First-principles data

Calculations on an O atom (bonded to 2 In and 1 Ga; 3.21 Å from the defect) at interstitial H (charge -1; as H on metal; nearest metals Ga at 1.7 Å, Zn at 1.8 Å, Zn at 2.6 Å, In at 3.0 Å and Ga at 3.1 Å) in InGaZnO4 (amorphous, quench rate = 270 K/ps) with HSE06 on r2SCAN geometries (remark: such values missed their lab check; a learned potential made the glass; usually not the lowest form at this charge) yield a ¹⁷O quadrupole coupling C_Q (eQV_zz/h) of 5.35 MHz.
With PBEsol, we obtain for orthorhombic BTi (space group Pnma) a lattice parameter a of 6.0582 Å, a lattice parameter b of 3.0332 Å and a lattice parameter c of 4.527 Å. Experiment gives BTi (Pnma) a = 6.12, b = 3.06, c = 4.56 Å (diffraction, on the paper's own axes).
Calculations on an O atom (bonded to H and C, and to Zr of the surface; donating an H bond to O) of intact adsorbed EtOH on hydroxyl-covered monoclinic ZrO2(-111) with a bridging OH density of 4.5 × 10¹⁴ cm⁻² (surface coverage 0.75 nm⁻²) with r2SCAN+rVV10 (remark: a bond of the surface opens) yield a length of the O–H bond of 1.05 Å, a length of the O–C bond of 1.44 Å, an O(adsorbate)-Zr(surface) bond distance of 2.23 Å, a H-bond distance between its own H and the accepting O atom of 1.47 Å and a vertical position with respect to the top non-H surface atom prior to adsorption of 0.5 Å.
With LAK on r2SCAN geometries, we obtain for a Ga atom (bonded to 5 O; to 4 O without the defect; 2.35 Å from the defect) at interstitial H (charge -1; as a hydroxyl; nearest metals Ga at 2.3 Å, In at 2.5 Å, In at 2.7 Å, In at 2.9 Å and Zn at 3.2 Å) in amorphous In-Ga-Zn oxide (In:Ga:Zn = 2:2:1) (remark: such values missed their lab check; a learned potential made the glass; metals trap two of the electrons, and in HSE06 such forms are almost never as stable as charge +1) a ⁷¹Ga quadrupole coupling constant (C_Q) of -19.2 MHz.
With r²SCAN, we obtain for an O atom (bonded to 1 In and 2 Ga at 1.88 to 2.27 Å) in amorphous In-Ga oxide (In:Ga = 1:1) (defect-free, quenched sample 3) (remark: such values missed their lab check; a learned potential made the glass) a ¹⁷O quadrupole coupling C_Q (eQV_zz/h) of 4.76 MHz and a η (EFG) of 0.82.
Calculations on interstitial Ta in wurtzite AlN (space group P63mc) (with the pure elements as reservoirs) with HSE06 (remark: a lower state may be missing; a hybrid suits this metal reservoir poorly; not checked against measurements) yield an energy of defect formation with the Fermi level at the gap centre of 9.64 eV, a preferred defect charge q with the electron chemical potential at mid-gap of 3 e, a formation energy in the +3 charge state with the Fermi level at the valence band maximum of 1.25 eV, a formation energy in the +2 charge state with the Fermi level at the valence band maximum of 4.21 eV, a formation energy in the +1 charge state with the Fermi level at the valence band maximum of 7.80 eV and a formation energy in the 0 charge state with the Fermi level at the valence band maximum of 12.04 eV.
With ωB97M-V//ωB97X-D3(BJ), we obtain for the gas-phase protolysis MoO2Cl2 + HN(CH3)2 → MoO2(N(CH3)2)Cl + HCl an Eckart transmission coefficient for the highest-energy transition state at 100 °C of 1.2, an Eckart transmission coefficient for the highest-energy transition state at 200 °C of 1.1, an Eckart transmission coefficient for the highest-energy transition state at 300 °C of 1.1 and an Eckart transmission coefficient for the highest-energy transition state at 400 °C of 1.1.
With DD-PBE0 on HSE06 geometries, we obtain for Se replacing O in α-quartz O2Si (charge -1, spin 1/2, about C1 symmetry, nucleus: O with 2 Si at 1.60 to 1.62 Å, 4.09 Å from the atom with the most spin) (remark: this charge is never the stable one) a ¹⁷O Fermi contact term of -5.68 MHz, a uniaxial hyperfine constant b of the oxygen-17 nucleus (A∥ = a + 2b) of -0.54 MHz, a nuclear quadrupole coupling constant of ¹⁷O of -5.12 MHz and an atomic spin population (Voronoi partitioning) of 0.004 electrons.
Calculations on TiCp adsorbed on N/Ti-terminated TiN(100) with r2SCAN+rVV10//rev-vdW-DF2 (remark: the same calculation in rev-vdW-DF2 missed its lab check) yield a formation energy with Ti(s), CH4(g) and H2(g) as reference states of 5.63 eV.
Calculations on the reaction Ta(NMe2)5 → C10H29N5Ta* + H* (by C-H scission; Ta(NMe2)5 = pentakis(dimethylamido)tantalum) at a full inhibitor layer of bis(dimethylamino)dimethylsilane (bound by SiMe2(NMe2)2 → SiC6H17N2* + ½ H2; 1.9 per nm²) on pristine Ru(0001) (1.57 nm² of surface per supercell) with rev-vdW-DF2//r2SCAN+rVV10 (remark: not checked against measurements; a product has no bond to the surface, and might desorb; the inhibitors move aside, over an unknown barrier) yield a ΔE_rxn (separated reactants → adsorbed products) of 0.47 eV.
Calculations on an O atom (bonded to 1 In, 2 Ga and 1 Zn; 2.74 Å from the defect) at an O vacancy (charge +2; the missing O was bonded to 2 In and 1 Zn; nearest metals Zn at 2.1 Å, In at 2.2 Å, In at 2.3 Å, In at 3.3 Å and Zn at 3.5 Å) in amorphous phase of In-Ga-Zn-O with 2:1:3 cation stoichiometry with HSE06 on r2SCAN geometries (remark: such values missed their lab check; a learned potential made the glass) yield a ¹⁷O quadrupole coupling C_Q (eQV_zz/h) of 3.58 MHz.
With optB88-vdW//rev-vdW-DF2, we obtain for the reaction Mo(CH2CHCH2)Cp(CO)2* → Mo(CH2CHCH2)Cp(CO)* + CO* on Mo(110) precovered with 2.9 CH2CHCH2 per nm² (slab area 1.75 × 10⁻¹⁴ cm² per cell) (remark: the same calculation in rev-vdW-DF2 missed its lab check on clean surfaces' barriers; the layer rearranges into a higher form than its reference, and a lower one may exist; the search may have missed a lower arrangement of the layer; only an estimate, as no saddle converged) an ETS relative to the gas-phase reactant of -1.95 eV and an ETS(covered) − ETS(clean), both relative to the gas phase of 2.56 eV.